{"formula": "(100) AlB2PAs2 surface", "sg": "Imm2", "case": "8.8 Å film", "xc": "r2SCAN", "EA [eV]": 4.68}
{"formula": "(100) Zr2PtGa2 surface", "sg": "P4/mbm", "case": "9.7 Å film", "xc": "r2SCAN", "E_surf [J m⁻²]": 1.99}
{"formula": "BaTaRhO6", "sg": "P312", "xc": "PBEsol+DMFT", "highest long-lived on-site d-electron moment in the paramagnetic (PM) phase [μB]": 1.379, "max. d-shell μ_inst [μB]": 1.873}
{"formula": "La3ScO", "sg": "R-3m", "case": "S replacing O (S_O), 1 in 7", "xc": "SevenNet-l3i5 (machine-learned potential)", "substitution energy E_sub [eV]": 2.22}
{"formula": "BiO2", "sg": "Pnna", "case": "N replacing O (N_O) (2-fold site), 1 in 32", "xc": "LDA", "total spin moment ms of the cell [μB]": 1, "largest on-site spin moment [μB]": 0.984}
{"formula": "Ca2Al2Se5", "sg": "P-3m1", "case": "Zn replacing Al (Zn_Al), 1 in 8", "xc": "HSE06+D3(BJ)", "calculated maximum bandgap in the neighbourhood of the Fermi energy [eV]": 1.832, "calculated E_gap (HOMO-LUMO) [eV]": 0.000}
{"formula": "SrBeAsH", "sg": "P3m1", "case": "neutral As monovacancy (V_As), 36-atom cell", "xc": "r2SCAN", "average outward movement of the atoms coordinating the defect site [Å]": 0.134, "greatest distance moved by any host atom [Å]": 0.149}
{"formula": "Ra2ScSbO6", "sg": "Fm-3m", "xc": "revTPSS", "remark": "doubtful", "electron effective mass m* [mₑ]": 0.61}
{"formula": "Ga2PbBr6", "sg": "R3", "case": "Sn replacing Ga (Sn_Ga) (site 1 of 2), 1 in 8", "xc": "LDA", "total spin moment ms of the cell [μB]": 1, "largest on-site spin moment [μB]": 0.186}
{"formula": "ScIn3S6", "sg": "P21/m", "case": "neutral In vacancy (site 2 of 3), 40-atom cell, from the pure elements", "xc": "PBEsol", "formation enthalpy [eV]": 2.90}
{"formula": "Ti6V7", "sg": "R-3m", "case": "neutral Ti monovacancy (v_Ti) (15-fold site), 52-atom cell", "xc": "vdW-DF3-opt1", "density of states N(E) averaged over approximately EF ± 0.4 eV [states/eV per atom]": 1.731}
{"formula": "MgCd5Te6", "sg": "P-4m2", "case": "Cl substituting for Te (site 1 of 3), 1 in 12", "xc": "PBEsol+D3(BJ)", "remark": "doubtful: it includes the strain energy of another functional's geometry", "substitution energy E_sub [eV]": 0.28}
{"formula": "VNbO4", "sg": "Pmma", "xc": "HSE06", "net magnetization [Bohr magnetons per atom]": 0.33}
{"formula": "MgZn2Te3", "sg": "Cc", "case": "I replacing Te (I_Te) (site 3 of 3), 1 in 18", "xc": "HSE06", "substitution energy E_sub [eV]": 1.76}
{"formula": "BaCaMg", "sg": "I4mm", "xc": "rMGGAC", "density of states N(E) averaged over approximately EF ± 0.4 eV [states/eV per atom]": 1.011}
{"formula": "C40 TiSi2", "measured": "TiSi2 (P6422): a = 4.69, c = 6.49 Å (film, Bragg-Brentano X-ray diffraction)", "xc": "r2SCAN", "a [Å]": 4.707, "c [Å]": 6.557}